First-principles data

Task: estimate the r²SCAN result for N substituting for O (site 4 of 4) in Na4CoO4 in P-1 (1 in 16) (remark: not the ground state; doubtful: two programs disagree under PBEsol).
Answer: calculated largest energy gap near the Fermi level 0.880 eV

Q: What does DD-RSH-CAM+SOC give for Cd3 Se2 Te1 in #44?
A: The calculated largest energy gap near the Fermi level is 1.457 eV and the calculated electronic gap between occupied and empty levels is 1.457 eV.

Q: What does HSE06 give for a neutral selenium monovacancy (site 1 of 4) in Cd7 Mg1 Se4 Te4 in #156 (48-atom simulation cell)?
A: The calculated largest energy gap near the Fermi level is 1.117 eV and the calculated electronic gap between occupied and empty levels is 1.117 eV.

Q: What does HSE06 give for a neutral Sr vacancy in SrPbCdO2Cl2 in Cm (28-atom cell)?
A: The calculated largest energy gap near the Fermi level is 2.949 eV, the calculated electronic gap between occupied and empty levels is 0.526 eV, the total spin moment per cell is 2 μB and the largest on-site spin moment is 0.384 μB.

Task: estimate the DSH result for Y substituting for Ca (site 2 of 3) in Ca3Gd4O9 in R3 (1 in 6).
Answer: calculated largest energy gap near the Fermi level 5.189 eV, calculated electronic gap between occupied and empty levels 0.224 eV, total spin moment per cell 57 μB and largest on-site spin moment 7.075 μB

Q: What does PBEsol give for the neutral mercury self-interstitial in Br3 Cl1 Cs2 Hg1 in #71 (35-atom simulation cell)?
A: The calculated largest energy gap near the Fermi level is 1.085 eV and the calculated electronic gap between occupied and empty levels is 1.085 eV.

Q: What does HSE06 give for a barium dopant on a cesium site (site 2 of 2) in Cs2 Ge1 Se4 in #12 (1 out of 12)?
A: The calculated largest energy gap near the Fermi level is 1.994 eV and the calculated electronic gap between occupied and empty levels is 0.000 eV.

Task: estimate the r²SCAN result for a platinum dopant on a germanium site (6-fold site) in germanium nitride in #141 (1 out of 12).
Answer: calculated largest energy gap near the Fermi level 2.182 eV and calculated electronic gap between occupied and empty levels 2.182 eV

Q: What does GW (G₀W₀@r2SCAN) give for a neutral mercury monovacancy (site 1 of 2) in Hg1 Mg1 Se2 in #1 (32-atom simulation cell)?
A: The calculated largest energy gap near the Fermi level is 1.740 eV and the calculated electronic gap between occupied and empty levels is 1.740 eV.

Q: What does LMBJ give for a neutral aluminum-on-scandium antisite (site 1 of 3) in Al1 In3 N8 Sc4 in #25 (32-atom simulation cell)?
A: The calculated largest energy gap near the Fermi level is 1.484 eV and the calculated electronic gap between occupied and empty levels is 1.484 eV.

Q: What does HSE06 give for a selenium dopant on an arsenic site (site 3 of 3) in Al5 As4 Ga1 Sb2 in #3 (x_Se = 6.25%)?
A: The calculated largest energy gap near the Fermi level is 1.330 eV and the calculated electronic gap between occupied and empty levels is 0.000 eV.

Task: estimate the HSE06 result for a sulfur dopant on a bromine site in Ba1 Br2 H2 O7 in #15 (1 out of 4).
Answer: calculated largest energy gap near the Fermi level 2.969 eV, calculated electronic gap between occupied and empty levels 2.969 eV, total spin moment per cell 1 μB and largest on-site spin moment 0.147 μB

Q: What does HSE06 give for a neutral oxygen monovacancy (site 4 of 4) in Ba1 Ga4 O7 in #15 (24-atom simulation cell)?
A: The calculated largest energy gap near the Fermi level is 3.637 eV and the calculated electronic gap between occupied and empty levels is 3.637 eV.

When undoped Sr2Nb2O7 (phase not stated) is measured, the band gap is 3.9 eV (indirect, with tail to 3.4 eV, photoelectrolysis quantum efficiency).
Q: What does DD-r2SCANH give for a neutral niobium monovacancy in strontium pyroniobate in #12 (33-atom simulation cell)?
A: The calculated largest energy gap near the Fermi level is 4.683 eV, the calculated electronic gap between occupied and empty levels is 4.683 eV, the total spin moment per cell is 3 μB and the largest on-site spin moment is 0.873 μB.

In experiments on undoped Sr3V2O8 (R-3m), the band gap is 3.45 eV (powder, 295 K, UV-visible diffuse reflectance).
Q: What does DD-RSH-CAM give for an indium dopant on a strontium site (10-fold site) in palmierite-type strontium orthovanadate (x_In = 8.33%)?
A: The calculated largest energy gap near the Fermi level is 2.646 eV, the calculated electronic gap between occupied and empty levels is 2.397 eV, the total spin moment per cell is 1 μB and the largest on-site spin moment is 0.302 μB.

Q: What does r2SCANh give for Sr2MnS2F2 in P-4m2?
A: The calculated largest energy gap near the Fermi level is 3.740 eV, the calculated electronic gap between occupied and empty levels is 3.740 eV and the largest on-site spin moment is 4.356 μB.